A 2D slab of Ge was studied in DFT-PBE, where its average DOS within approximately ±0.2 eV of the Fermi level equals 0.143 states/eV per atom.
Within DFT-PBE, Ag$_{2}$TaSbO$_{6}$ [R$\bar{3}$] is found to have an atomic volume of 12.3 Å^3/atom.
Experimentally, ZrN (Fm-3m) has a shear modulus of 160 GPa, a Young's modulus of 510 GPa (fcc), a C11 of 471 GPa (rock salt) and a C12 of 88 GPa (rock salt). rock-salt ZrN [Fm$\bar{3}$m] was studied in DFT-PBE, where its average DOS within approximately ±0.2 eV of the Fermi level equals 0.341 states/eV per atom, its mean Fermi speed equals 10.00 10⁵ m/s, its G$_{VRH}$ equals 149.1 GPa, its Hill-averaged Young's modulus equals 373.2 GPa, its second-order elastic constant C$_{11}$ equals 533.8 GPa and its second-order elastic constant C$_{12}$ equals 108.7 GPa.
When PtGa2 (Fm-3m) is measured, the volume is 17.21 Å³/atom (diffraction). Within DFT-PBE, fluorite-type PtGa$_{2}$ is found to have an atomic volume of 18.1 Å^3/atom.
Within PBE+U, CsRbCoF$_{4}$ [Pnma] is found to have a maximum local spin moment of 2.730 μ_B.
Within DFT-PBEsol, VWO$_{5}$ [I4mm] (on the lattice of IrWO5) is found to have an average DOS within approximately ±0.2 eV of the Fermi level of 0.339 states/eV per atom.
Within DFT-PBEsol, ScCu$_{2}$GaO$_{4}$ [P$\bar{3}$m1] is found to have a compression modulus of 154 GPa.
Within PET-OMat-S (machine-learned potential), Hf$_{2}$ZrMoN$_{4}$ [P3m1] (+2.4% shear strain between [1-100] and [0001]) is found to have a strain energy per atom of 2.411 meV atom⁻¹ and a shearing stress of 2.709 GPa.